According to revTPSS, Au has a single-crystal elastic constant C44 of 45.30 GPa. Experimentally, Au (Fm-3m) has a C44 of 42 GPa (fcc, 298 K). According to DFT (PBE), W2MoO9 (space group #65) (remark: doubtful: the gap is so narrow that the bands may be inverted) has a harmonic mean of the directional hole effective masses of 1.914 m_e. At the r2SCAN meta-GGA level, Ga2AlAs2Sb (space group #44) (-1.5% uniaxial strain along [100]) (remark: without LO-TO splitting) shows a highest Γ-point phonon frequency of 367 cm^-1. According to vdW-DF-C09, CuBiO2 (space group Immm) (-0.75% biaxial strain in the (010) plane) has a total energy per atom referenced to zero strain of 1.081 meV atom⁻¹ and a mean biaxial stress (tension positive) of -1.430 GPa. According to HSE06@PBE, YGaAl2N4 (space group P-42m) has a theoretical smallest direct gap of 3.790 eV. At the r2SCAN meta-GGA level, CoAl (space group R-3m) shows a density of states within about 0.2 eV of the Fermi energy of 0.778 states/eV per atom, an average v_F of 3.240 10⁵ m/s, a spin polarization near the Fermi level of -63.44 % and a largest single-site spin moment (m_max) of 1.165 μB. At the r2SCAN meta-GGA level, GeGa4Te7 (space group P-3m1) (remark: doubtful: it includes the strain energy of another functional's geometry) shows a heat of formation of -0.16 eV per atom. According to DFT (PBEsol), SrHfZn6Ge3 (space group #174) (+1.6% biaxial strain in the (0001) plane) has a lattice strain perpendicular to the (0001) planes of -1.165 %. At the HSE06 hybrid DFT level, a sheet of BiTeI (remark: doubtful) shows an E_vac − E_CBM of 3.84 eV. At the r2SCAN meta-GGA level, Sn2Si3O10 (space group #5) (on the lattice of Ge2Si3O10) shows a nearest-neighbor distance averaged over all atoms of 1.677 Å and an average of the 4 shortest interatomic distances from the Sn site of 1.927 Å. According to DFT (PBEsol), SnWO5 (space group #38) (+2% biaxial strain in the (010) plane) has a lattice constant a of 3.884 Å, a cell length b of 3.753 Å, a length of lattice vector c of 13.82 Å, a density ρ of 6.305 g/cm^3, a nearest-neighbor distance averaged over all atoms of 1.913 Å and a minimum first-shell distance around O of 1.779 Å. At the r2SCAN meta-GGA level, La2FeAlO6 (space group #123) (remark: doubtful: the gap is so narrow that the bands may be crossed or inverted) shows a theoretical energy gap of 0.14 eV. According to PET-OMat-S (machine-learned potential), Pt5CoSi2Ge (space group Amm2) has a V/N of 14.7 Å³/atom. According to PET-OMat-S (machine-learned potential), HfCr4C5 (space group #166) has a single-crystal elastic constant C44 of 159.2 GPa. At the DFT (PBEsol) level, BaSrTiZrO6 (space group F-43m) (-2.4% biaxial strain in the (001) plane) shows a total energy per atom referenced to zero strain of 19.38 meV atom⁻¹ and a mean biaxial stress (tension positive) of -10.16 GPa. According to r2SCAN+D3(BJ), Ga3AlB2N6 (space group #8) has a minimum first-shell distance around N of 1.384 Å. At the DFT (PBE) level, Zr2NbN3 (space group #71) (+1.2% biaxial strain in the (001) plane) shows a density of states within about 0.2 eV of the Fermi energy of 0.370 states/eV per atom, a total energy per atom referenced to zero strain of 4.788 meV atom⁻¹ and a mean biaxial stress (tension positive) of 5.527 GPa. At the DFT-LDA level, rock-salt TiN (space group Fm-3m) shows a V/N of 9.2 Å³/atom. Experimentally, TiN (Fm-3m) has a volume of 9.51 Å³/atom (diffraction). At the PET-OMat-S (machine-learned potential) level, TaTiC2 (space group #123) (+1.6% uniaxial strain along [100]) shows a V/N of 10.8 Å³/atom. According to r2SCAN+D4, alpha-quartz SiO2 (space group P3221) has a V/N of 12.4 Å³/atom. In the lab, it shows a volume of 12.62 Å³/atom (diffraction). According to r2SCAN+rVV10, AgLaNb2O7 (space group #119) (at 10 GPa) has a theoretical energy gap of 0.55 eV. According to PET-MAD-S 1.6 (machine-learned potential), Cs2O (space group #166) (+3% shear strain between [0001] and [1-100]) has a total energy per atom referenced to zero strain of 0.461 meV atom⁻¹ and a shearing stress of 0.072 GPa. According to GFN1-xTB (tight binding), TiMoS4 (space group P-6m2) (-4.5% biaxial strain in the (0001) plane) (remark: doubtful: it relaxed to a cell whose proportions differ from the given one's by over 8%) has a total energy per atom referenced to zero strain of 44.88 meV atom⁻¹ and a mean biaxial stress (tension positive) of -9.952 GPa. According to Stillinger-Weber (force field), HgCdSe2 (space group P3m1) (at 4 GPa) (remark: without LO-TO splitting) has a highest Γ-point phonon frequency of 264 cm^-1. According to DFT-LDA, MoReSe4 (space group #187) (remark: doubtful: it includes the strain energy of another functional's geometry) has a heat of formation of -0.37 eV per atom. At the DFT (PBE) level, Mo3VS5Se3 (space group #156) (remark: doubtful: it includes the strain energy of another functional's geometry) shows a heat of formation of -0.79 eV per atom. At the DFT (PBEsol) level, CuCrS2 (space group #166) (-1% uniaxial strain along [0001]) shows a harmonic mean of the directional hole effective masses of 0.504 m_e, a largest single-site spin moment (m_max) of 2.816 μB, a total energy per atom referenced to zero strain of 1.287 meV atom⁻¹ and an applied uniaxial stress (σ > 0 for tension) of -2.302 GPa. Measurements on unstrained CuCrS2 (R3m) find an ordered moment of 2.37 μB (for Cr, by neutron diffraction). At the r2SCAN meta-GGA level, Ga7BP8 (space group #6) shows a theoretical energy gap of 1.31 eV. At the r2SCAN meta-GGA level, Ag3In3Sn2 (space group #25) (at 2 GPa) shows a density of states within about 0.2 eV of the Fermi energy of 0.339 states/eV per atom. According to PBE+U, Li6CoB4O10 (space group #2) has a heat of formation of -2.56 eV per atom. According to DFT (PBE), YSc2GaN4 (space group #123) has a CBM effective mass of 0.22 m_e. According to vdW-DF-C09, BN (space group #187) has a shear modulus (VRH average) of 109.0 GPa, a VRH-averaged elastic modulus E of 267.9 GPa, a single-crystal elastic constant C11 of 947.1 GPa, a single-crystal elastic constant C12 of 230.4 GPa and a single-crystal elastic constant C13 of -0.55 GPa. In the lab, BN (cubic (c-BN), F-43m) shows a shear modulus of 405 GPa. In the lab, BN (hexagonal, P63/mmc) shows a Young's modulus of 33.9 GPa (ceramic, 297 K, hot-pressed, 97% BN, perpendicular to molding pressure).